{"formula": "CaCo2Ge2", "sg": "I4/mmm", "xc": "DFT-HSE06", "volume [Å³/atom]": 15.8}
{"formula": "CoGe", "sg": "P63/mmc", "case": "started as wurtzite", "xc": "DFT-r2SCAN", "volume [Å³/atom]": 16.0}
{"formula": "Li2Si3O7", "sg": "#57", "case": "-0.8% uniaxial deformation along [100]", "xc": "rigid-ion Morse (force field)", "volume [Å³/atom]": 12.2, "lab value": "unstrained Li2Si3O7 (Pbcm): volume = 11.95 Å³/atom (298 K, diffraction)"}
{"formula": "Nb2VNi", "sg": "Ama2", "case": "+0.8% uniaxial strain along [010]", "xc": "DFT-r2SCAN", "volume [Å³/atom]": 15.1}
{"formula": "Ti4WC4N", "sg": "R-3m", "xc": "SevenNet-0 (machine-learned potential)", "volume [Å³/atom]": 10.2}
{"formula": "CaAuAs", "sg": "#187", "case": "+1.2% uniaxial deformation along [1-100]", "xc": "DFT-PBEsol", "volume [Å³/atom]": 22.3}
{"formula": "KGdTe2", "sg": "R-3m", "xc": "DFT-PBEsol", "volume [Å³/atom]": 34.9, "lab value": "volume = 35.66 Å³/atom (diffraction)"}
{"formula": "YCo5", "sg": "#191", "xc": "DFT-PBEsol", "volume [Å³/atom]": 13.2, "lab value": "volume = 14.06 Å³/atom (diffraction)"}